Simulation summary

Crystal & Symmetry & measured & Method & Average volume per atom [Å^3/atom] \\
\hline
Ba$_2$Mg$_3$CdSb$_4$ & C222 & - & MACE-MPA-0 (machine-learned potential) & 31.6 \\
chalcopyrite AgGaS$_2$ & - & volume = 21.30 Å³/atom (diffraction) & SCAN+rVV10 & 21.2 \\